Calculated properties

r²SCAN predicts that KBiHf2O6 [Pmm2, #25] has a theoretical band gap of 3.82 eV.

MACE-MPA-0+D3(BJ) (machine-learned potential) predicts that orthorhombic antimony(III) selenide [Pnma, #62] (biaxial ε∥ = -1.5%, (100) plane) has an E(ε) − E(0) of 2.278 meV per atom and an average in-plane stress (σxx + σyy)/2 (tensile > 0) of -0.896 GPa.

GGA-PBEsol predicts that wurtzite boron monophosphide [P6_3mc, #186] has a volume per atom of 11.5 Å^3/atom. Experimentally, BP (F-43m) has a volume of 11.68 Å³/atom (diffraction).

GGA-PBE gives a freestanding sheet of BiSbSe3 an IP of 5.63 eV.

GGA-PBEsol gives Pd2Ge [P6_3/mmc, #194] a volume per atom of 14.6 Å^3/atom.

SevenNet-0 (machine-learned potential) gives GaAlO3 [Cm, #8] (under +2.4% shear between [001] and [010]) an E(ε) − E(0) of 0.838 meV per atom and a shearing stress (τ) of 1.084 GPa.

WC predicts that PdFe3 [R-3m, #166] (remark: doubtful: it includes the strain energy of another functional's geometry) has a formation energy of 0.11 eV per atom.

GGA-PBEsol gives a freestanding sheet of ordered WS1.5Se0.5 (remark: doubtful) an electron affinity of 3.51 eV.

GGA-PBEsol gives ordered Mg2Hf0.5Ti0.5Se4 [P222_1, #17] a volume per atom of 23.8 Å^3/atom.

GGA-PBEsol gives CoAl3 [P4/mmm, #123] (+2.4% biaxial (001) strain at constant perpendicular cell length) a density of electronic states g(E) within roughly 0.2 eV on either side of the Fermi level of 0.518 states/eV per atom, an average Fermi velocity of 5.302 10⁵ m/s, an E(ε) − E(0) of 13.73 meV per atom and an average in-plane stress (σxx + σyy)/2 (tensile > 0) of 6.188 GPa.

GGA-PBE gives Na5LiS6 [Amm2, #38] a theoretical lowest direct band-gap energy E_dir of 1.722 eV.

GGA-PBEsol predicts that In3PAsSb [P3m1, #156] has a volume per atom of 29.3 Å^3/atom.